First-principles data

We ran PET-OMat-S (machine-learned potential) on ordered Si₀.₅Ge₀.₅ (P6₃mc, #186) (-4.5% (0001) biaxial strain) and found that its volume per atom is 20 Å³ per atom.
When SrMgAgN (F4̄3m, #216) is calculated with PBEsol (remark: without LO-TO splitting), the highest Γ-point phonon frequency is 186 1/cm.
When Ca2ZrPbO6 (P4/mmm) is calculated with SevenNet-l3i5 (machine-learned potential), the volume per atom is 15 Å³ per atom.
We ran PBEsol on HfN (F-43m) (at 5 GPa) and found that its crystallographic density Dx is 11.39 g/cc, its mean nearest-neighbor separation is 2.089 Å and its d_min(Hf–any atom) is 2.089 Å. Experiment gives HfN (Fm-3m) at ambient pressure a density of 14 g/cm³ (theoretical density).
When rock-salt terbium mononitride (+1.6% axial strain along [111] at fixed cross-section) is calculated with PBE, the magnetic moment is 3.0 Bohr magnetons per atom. In experiments on unstrained TbN (Fm-3m), the saturation moment per atom is 3.15 μB (0 K).
We ran PBE+D4 on As2SeTe2 (R-3m) and found that its lowest optical-branch frequency at the BZ center (negative for an imaginary mode) is 58.03 1/cm.
We ran PBEsol on ZrTi₂N₃ (P3̄m1, #164) (at 5 GPa) and found that its theoretical E_gap is 0.0 eV.
We ran PBE on Nb₂C (niobium subcarbide) (P3̄m1, #164) (+0.5% (0001) biaxial strain) and found that its electronic density of states near the Fermi level (within about 0.2 eV) is 0.499 states/eV per atom, its E_strain is 1.076 meV/atom and its mean biaxial stress (tension positive) is 2.276 GPa.
When marcasite-type ruthenium diantimonide is calculated with r2SCAN, the GH is 88.66 GPa, the isotropic Young's modulus in the Voigt–Reuss–Hill (VRH) scheme is 215.7 GPa, the ν_VRH is 0.216, the longitudinal acoustic velocity (polycrystalline average) is 5.254 km/s, the S-wave velocity of the polycrystalline material is 3.161 km/s and the θD from the mean sound velocity is 374.3 K. Measurements on it find a Debye temperature of 359 K (single crystal, calorimetric, specific heat).
We ran r2SCAN+rVV10 on a 2D sheet of VOCl (vanadium(III) oxide chloride) and found that its largest single-site spin moment (m_max) is 1.875 μ_B.
We ran r2SCAN on Ba₂ZrSnO₆ (P4/mmm, #123) (+3% axial strain in the [001] direction) and found that its theoretical E_gap is 2.7 eV. Experiment gives unstrained BaZr0.5Sn0.5O3 (alloy, Pm-3m) a band gap of 4.2 eV (UV-vis diffuse reflectance at room temperature).
We ran PBE on zinc-blende ZnO and found that its bulk modulus B is 130 GPa. Experimentally, ZnO (wurtzite, P63mc) has a bulk modulus of 139 GPa.
When orthorhombic silicon diselenide (+1.5% (100) biaxial strain) is calculated with r2SCAN+D3(BJ) (remark: doubtful), the unit-cell parameter b is 9.814 Å. In the lab, SiSe2 (Ibam) shows a = 5.76, b = 6.03, c = 9.76 Å (diffraction, on the paper's own axes).
When TaIr₂Ag (Fm3̄m, #225) is calculated with PBE, the lowest optical-branch frequency at the BZ center (negative for an imaginary mode) is 128.3 1/cm.
When auricupride (AuCu₃) (+0.8% (001) biaxial strain) is calculated with PBE, the electronic density of states near the Fermi level (within about 0.2 eV) is 0.296 states/eV per atom, the E_strain is 0.536 meV/atom and the mean biaxial stress (tension positive) is 0.836 GPa.
When Cu₃PBi (P6̄m2, #187) is calculated with rev-vdW-DF2, the electronic density of states near the Fermi level (within about 0.2 eV) is 0.518 states/eV per atom.